Ge2Ru2O9 (space group Cm) by r2SCAN+rVV10 → density 4.89 g/cm³, cohesive energy 4.96 eV/atom
Sb2AsS2(20-1) surface (space group C2/m) by r2SCAN+D4 → ionization energy 4.51 eV
HfTaC2 (space group Fd-3m) by DFT-r2SCAN → shear modulus 221 GPa, Young's modulus 530 GPa; vs observed: HfTaC2 (alloy, Fm-3m): Young's modulus 559.3 GPa
FePtB (space group Cmcm) by DFT-r2SCAN (remark: the magnetic order is undecided) → largest atomic moment 2.56 μB, magnetisation 0.00 T, size of the spin polarisation at Fermi level 0.00 %, lead of parallel spins over the best other order -4 meV per magnetic atom
Y2CICl (space group P321) by r2SCAN+rVV10 → computed least direct gap 1.15 eV
SbI (antimony monoiodide) (space group C2/m), (10-1) surface by r2SCAN+rVV10 → surface energy 0.19 J/m2
Cu2Ni2VW3O16 (space group P2), neutral O vacancy, O-rich by DFT-r2SCAN → formation energy 0.63 eV
beta-Ga2O3 (space group C2/m) by HSE06 with spin-orbit coupling where it matters, at 300 K → density-of-states mass of the electrons in HSE06 0.27 mₑ